Calculated properties

compound & space group & case & theory & result & lab value \\
\hline
Ga$_{2}$Ru & P4/mmm & - & PBEsol & E$_{f}$ -0.31 eV/atom & Ga2Ru (Fddd): formation enthalpy = -123 kJ/mol (give or take 0.017, by direct synthesis calorimetry) \\
HfTa$_{2}$Si$_{6}$ & C222 & +0.8% equibiaxial strain in (010) & PBE & calculated band gap 0.00 eV & - \\
BaSrTi2O6 & Pmm2 & +2.25% uniaxial strain along [100] & PBEsol & lattice parameter along the a axis 4.021 Å; b lattice parameter 7.825 Å; c-axis lattice parameter 3.945 Å; ρ 5.574 g/cm3; average nearest-neighbor distance 2.090 Å; shortest Ba nearest-neighbour distance 2.786 Å & - \\
WPtNi & Imm2 & +1.2% shear, axes [001] and [100] & PBEsol & calculated band gap 0.00 eV & - \\
NaLi$_{2}$F$_{3}$ & I4/mmm & - & HSE06@PBE & calculated band gap 9.49 eV & - \\
WVS2Se2 & P-6m2 & on the lattice of WMoS2Se2 & PBE & near-Fermi-level density of states (DOS, window half-width ≈ 0.2 eV) 0.175 states/eV per atom; spin polarization near E$_{F}$ -9.18 %; largest local spin magnetic moment μ$_{spin}$ 1.172 μ_B & - \\
Fe$_{2}$CoPd & P4/mmm & - & WC & near-Fermi-level density of states (DOS, window half-width ≈ 0.2 eV) 0.967 states/eV per atom; avg. Fermi velocity v$_{F}$ 3.612 10⁵ m/s; spin polarization near E$_{F}$ -61.90 %; largest local spin magnetic moment μ$_{spin}$ 2.736 μ_B & - \\
MnBiS$_{2}$Cl & C2/m & +3% biaxial strain in (001), no Poisson relaxation & BLYP+U & magnetic moment per atom 1.00 Bohr magnetons per atom & - \\